Within PBEsol, a titanium-for-tantalum substitution (6-fold site) in Ta3ZnC2 (space group P63/mmc) (1 in 24) is found to have a density of states within about 0.4 eV of the Fermi level of 0.382 states/eV per atom.
Neutral carbon at an interstitial site in Au3In (space group Pm-3m) (32-atom cell, Au-rich) was studied in r2SCAN+SOC (remark: doubtful), where its formation energy equals 3.7 eV.
Within PBEsol, a (110) film of Sr2Cu (about 8 Å thick, with Au for the outermost Cu) is found to have a calculated band gap of 0.0 eV.
Within HSE06, Nb3Te4 (space group P63/m) is found to have a density of states within about 0.4 eV of the Fermi level of 0.291 states/eV per atom.
A scandium-for-niobium substitution in D022 NbAl3 (11.1% Sc) was studied in PBEsol, where its density of states within about 0.4 eV of the Fermi level equals 0.228 states/eV per atom.
Within r2SCAN, a scandium-for-yttrium substitution in Y2Rh2In (space group C2/m) (1 in 12) is found to have a density of states within about 0.4 eV of the Fermi level of 0.603 states/eV per atom.
Within r2SCAN, a vanadium-for-arsenic substitution in Cu3AsS4 (space group P-43m) (1 in 4) (remark: doubtful: the average over energy may be far from the value at the Fermi level itself, and can even change the other way) is found to have a density of states within about 0.4 eV of the Fermi level of 0.346 states/eV per atom.
Within r2SCAN, beta-cristobalite-type GeO2 (space group I-42d) is found to have a volume of 16 Å³ per atom. In experiments on GeO2 (P42/mnm), the volume is 9.26 Å³/atom (diffraction).
An aluminum-for-tin substitution in IrSn (space group P-3m1) (1 in 18) was studied in r2SCAN, where its density of states within about 0.4 eV of the Fermi level equals 0.388 states/eV per atom.
Within rVV10, a sheet of CaFAt (space group P4/nmm) (2 layers) is found to have an ionization potential of 5.8 eV.
Within MACE-MPA-0 (machine-learned potential), a neutral Ta vacancy in Li3TaO4 (space group C2/m) (48-atom cell, from the pure elements) is found to have a formation energy of 15.8 eV.
Au2Sb (space group P63/mmc) was studied in r2SCAN+SOC, where its formation energy equals 0.0 eV per atom.
Within AK13, CuSiO3 (space group Pmma) (remark: not the ground state) is found to have a largest spin moment on one atom of 0.685 μB.
BaPo(110) surface (space group Fm-3m) (12.5 Å film) was studied in r2SCAN+D4+SOC, where its electron affinity equals 2.5 eV.
Within r2SCAN, MgPd3P(010) surface (space group P21/m) (3.9 Å film) is found to have a work function of 4.4 eV.
Within r2SCAN, CsInVCl6(11-20) surface (space group P312) (9.8 Å film) (remark: not the ground state) is found to have a mean distance to the nearest neighbour of 2.520 Å.